Computed values

- Li2O (Fm-3m), (110) surface, slab: large: r²SCAN NH3 adsorption energy E_ads from the exchange-correlation functional used in this trial -0.69 eV
- Mg3Au6Cd (P21/m), (010) surface: r²SCAN γ_surf 0.88 J m⁻²
- Cu8Ge (I4/mmm): PBEsol formation enthalpy -0.01 eV per atom
- rhombohedral Ba2PBr (R-3m): HSE06 calculated E_g (direct) 1.95 eV, calculated band-gap energy (incl. SOC) 1.92 eV
- MgIr2O6 (P42/mnm): r²SCAN ρ 8.84 g cm⁻³, formation energy ΔE_cp relative to the most competing phases -52 meV atom⁻¹, cohesion energy 5.02 eV per atom, total DOS at the Fermi energy 0.22 per eV per atom
- RbAg3Te2 (C2/m): r2SCANh calculated electronic band gap 1.15 eV
- monoclinic Cu2Sc6O (P2_1/c), (100)-oriented surface: r²SCAN electron work function 3.52 eV
- Sr2AgHg (Amm2): r2SCAN+rVV10 formation enthalpy -0.41 eV per atom
- Ag2C3S3 (P-1), (111) surface: r²SCAN electron work function 5.10 eV
- trigonal Hf36C (P-3m1), no spin: r²SCAN average volume per atom 21.8 Å³/atom
- orthorhombic PbGe3Se4 (Pmn2_1): r2SCAN+rVV10 ρ 6.16 g cm⁻³, cohesion energy 3.58 eV per atom
- Nb3B4 (Immm), (114) surface: r²SCAN electron work function 3.80 eV; vs measured: Nb3B4 (Immm): work function = 3.89 eV (298 K)
- millerite (NiS) (R3m): r²SCAN average volume per atom 13.9 Å³/atom; vs measured: volume = 14.02 Å³/atom (diffraction)
- cubic Rh3SmC (Pm-3m), (100)-oriented surface: r²SCAN γ_surf 1.79 J m⁻²
- orthorhombic Sc3Se (Pnma), (201)-oriented surface: r²SCAN γ_surf 1.17 J m⁻²
- trigonal SnCa17Ba9O27 (P3m1), no spin: r2SCAN0 calculated electronic band gap 2.77 eV
- Zr3AlC2 MAX phase (P63/mmc): r²SCAN elongation of the Wulff polyhedron 1.07, flatness of the Wulff polyhedron 1, fractional area of the dominant set of symmetry-equivalent faces on the Wulff polyhedron 49 %, Wulff-averaged surface energy 2.02 J m⁻², energy of formation of a 5 nm nanocrystal -0.593 eV per atom, Wulff crystal sphericity 0.93
- Ba2Ru7O18 (P-1), (001) surface: r²SCAN γ_surf 0.98 J m⁻²
- tetragonal CaAs2S2F4 (I4/mmm), (110)-oriented surface: r²SCAN (remark: perhaps lowered by a distortion) γ_surf 0.41 J m⁻²
- trigonal Ga7Fe8CuTe8O48 (P312): HSE06 formation enthalpy -1.34 eV per atom
- rhombohedral Ge4As2Te7 (R-3m): r2SCAN+D4 E_exfol 16.9 meV/Å²
- CaB2O4 (P21/c): r²SCAN modulus of rigidity 107 GPa, E-modulus 265 GPa
- Y7MoNi8Bi8 (F-43m): HSEsol calculated electronic band gap 0.18 eV
- ZrVW (Imma): r2SCAN+rVV10 formation enthalpy -0.06 eV per atom
- tetragonal ZrHf (P4/mmm): r2SCAN+rVV10 average volume per atom 22.6 Å³/atom
- orthorhombic TiPb15O17 (Pmm2): the study of doping limits (r2SCAN+rVV10, against HSE06's band edges) n-type doping limit (E_CBM − E_F) -0.37 eV
- orthorhombic IrSc3O (Cmcm): r2SCAN+rVV10 magnetic moment 0.00 μB/atom
- cubic Pt4GdCa (F-43m): r²SCAN ρ 14.44 g cm⁻³, formation energy ΔE_cp relative to the most competing phases 5 meV atom⁻¹, cohesion energy 5.89 eV per atom, total DOS at the Fermi energy 0.72 per eV per atom
- orthorhombic magnesium tantalate (Pbcn), (211)-oriented surface: r²SCAN VBM depth below vacuum 6.93 eV
- Ba2Hf7O16 (R-3): r²SCAN ρ 9.17 g cm⁻³, formation energy ΔE_cp relative to the most competing phases 47 meV atom⁻¹, cohesion energy 7.49 eV per atom
- monoclinic Rb2GeSe3 (C2/m), neutral missing selenium atom: r2SCAN+rVV10 total magnetic moment change ΔM upon vacancy formation 0.00 μ_B
- Ta3GaSi (Cmmm): r²SCAN average volume per atom 16.0 Å³/atom